Simulation summary

Tl2SnPbBr6 (thallium tin lead bromide) (R3) by DFT (PBEsol) (remark: without LO-TO splitting) → top zone-centre optical mode 147 1/cm
MoZr2TiN4 (molybdenum zirconium titanium nitride) (Pmm2) by vdW-DF2 → calculated band gap 0.0 eV
In4Te3 (indium telluride) (R-3m), on the lattice of Bi4Te3 by HSEsol → calculated band gap 0.0 eV; vs experiment: unstrained In4Te3 (Pnnm): band gap 0.46 eV
MgCu2Zn2O5 (magnesium copper zinc oxide) (R3m), on the lattice of MgCd2Zn2O5 by SevenNet-l3i5 (machine-learned potential) (remark: without LO-TO splitting) → top zone-centre optical mode 398 1/cm